First-principles data

Pb3HgTe4 (space group C2/m); PBEsol; volume: 31.8 Å³ per atom
monoclinic SnBrI (space group C2/m); r2SCAN+rVV10; volume: 37.4 Å³ per atom
MgCuZnCdSe4 (space group I-4), at 6 GPa; PBEsol; volume: 22.0 Å³ per atom
GaAl2B2Sb5 (space group R3m); PET-MAD-S 1.6 (machine-learned potential); volume: 24.6 Å³ per atom
rhombohedral AuSiAs (space group R3m); r2SCAN; volume: 22.6 Å³ per atom
RuPt2AuAl2 (space group P-4m2); HSE06; volume: 17.4 Å³ per atom
Au3In (space group Pm-3m); optB86b-vdW; volume: 18.5 Å³ per atom [experiment: Au3In (Pmmn): volume = 17.98 Å³/atom (diffraction)]
monoclinic Al₂Si₂TeS (space group P2/m); r2SCAN+rVV10; volume: 24.4 Å³ per atom
NiCuTe (space group F-43m), at 20 GPa; r2SCAN; volume: 14.5 Å³ per atom
trigonal HgPtS₂ (space group P3m1); HSE06 (remark: doubtful: it relaxed to a cell whose proportions differ from the given one's by over 8%); volume: 25.6 Å³ per atom
trigonal In₄NP₃ (space group P3m1); HSEsol; volume: 22.4 Å³ per atom
tetragonal SnPtPd₂ (space group P4/mmm), -4.5% biaxial strain in the (001) plane; HSE06; volume: 15.3 Å³ per atom
hexagonal Hf₄C₂SbP (space group P-6m2); PET-OMat-S (machine-learned potential); volume: 16.3 Å³ per atom
Zr2VB4 (space group Immm), -1.2% biaxial strain in the (001) plane; HSE06; volume: 10.8 Å³ per atom
orthorhombic cobalt monogermanide (CoGe) (space group Pnma); r2SCAN+rVV10+SOC; volume: 12.7 Å³ per atom
cubic AlNiGe (space group F-43m), +2.4% uniaxial strain along [110]; HSEsol; volume: 14.4 Å³ per atom
Sc3GaInN5 (space group Imm2); vdW-DF2; volume: 12.2 Å³ per atom
trigonal ReSSe (space group P-3m1); rVV10; volume: 19.3 Å³ per atom
cubic Al₃Cu (space group Pm-3m); PBEsol; volume: 14.7 Å³ per atom
V4GaSiC2 (space group P-6m2); r2SCAN; volume: 11.5 Å³ per atom
cubic WMgSrBaO₆ (space group F-43m), at 7.5 GPa; HSE06; volume: 12.3 Å³ per atom
rhombohedral Pb₃SnSeTe₃ (space group R3m); GFN1-xTB (tight binding); volume: 27.8 Å³ per atom
wurtzite-kesterite AZTS, -0.75% biaxial strain in the (001) plane; HSE06; volume: 23.2 Å³ per atom
rhombohedral Al₆Si₅ (space group R-3c); PBEsol; volume: 19.0 Å³ per atom